Cu2PdSn (space group P21/m) by DFT-r2SCAN => average volume per atom 15 Å³ per atom
3R-MoSe₂ by optB88-vdW => average volume per atom 21 Å³ per atom
HfNbO₄ (space group I4₁/amd) by MACE-MPA-0 (machine-learned potential) => average volume per atom 11 Å³ per atom
SnGe₃Si₂N₈ (space group Pm) by PET-MAD-S 1.6 (machine-learned potential) => average volume per atom 12 Å³ per atom
HfTiN₂Br₂ (space group Pmm2) by MACE-MPA-0+D3(BJ) (machine-learned potential) => average volume per atom 19 Å³ per atom
Hf2SnGeO8 (space group Immm) by DFT-r2SCAN => average volume per atom 12 Å³ per atom
La₈Sn₅Pb (space group I4̄) by WC => average volume per atom 33 Å³ per atom
ordered Si₁.₅Ge₀.₅C (space group I4̄m2) by PET-OMat-S (machine-learned potential) => average volume per atom 13 Å³ per atom
ordered PtGe₀.₅Si₀.₅ (space group Pmn2₁) by DFT-PBE => average volume per atom 16 Å³ per atom
rutile WO2 (space group P42/mnm) by DFT (LDA) => average volume per atom 11 Å³ per atom; vs measured: WO2 (P21/c): volume 11.09 Å³/atom (diffraction)
Al₃Ga₂P₃As₂ (space group Cm) by GFN1-xTB (tight binding) => average volume per atom 22 Å³ per atom
Ti (space group Cmcm) by DFT-PBE => average volume per atom 17 Å³ per atom; vs measured: Ti (P63/mmc): volume 17.64 Å³/atom (diffraction)
MgCN₂ (space group C2/m) by DFT (LDA) => average volume per atom 11 Å³ per atom
InBN2 (space group P3m1) by PET-MAD-S 1.6 (machine-learned potential) => average volume per atom 11 Å³ per atom
HfNb₂CN₂ (space group P3̄m1) by DFT-PBEsol => average volume per atom 11 Å³ per atom
PbHfO₃ (space group P4mm) by SevenNet-0 (machine-learned potential) => average volume per atom 15 Å³ per atom; vs measured: PbHfO3 (Pbam): volume 14.10 Å³/atom (100 K, diffraction)
Si₂CGe (space group P3m1) by DFT-PBE => average volume per atom 15 Å³ per atom
MgZnGe4O10 (space group Amm2) by DFT-r2SCAN => average volume per atom 11 Å³ per atom
Bi₃SbSeTe₅ (space group Cm) by PET-OMAD-S (machine-learned potential) => average volume per atom 32 Å³ per atom
Cd₂HgSTe₂ (space group Imm2) by DFT-PBEsol => average volume per atom 31 Å³ per atom
rock salt ZrN by DFT-r2SCAN => average volume per atom 12 Å³ per atom; vs measured: volume 11.99 Å³/atom (diffraction)
α-Bi2Pd (space group C2/m) by DFT-PBE => average volume per atom 26 Å³ per atom; vs measured: volume 24.95 Å³/atom (diffraction)
ordered Sb₂Se₁.₅Te₁.₅ (space group C2/m) by PBE+D3(BJ) => average volume per atom 29 Å³ per atom
GeBi₂Se₂Te₂ (space group R3m) by rev-vdW-DF2 => average volume per atom 30 Å³ per atom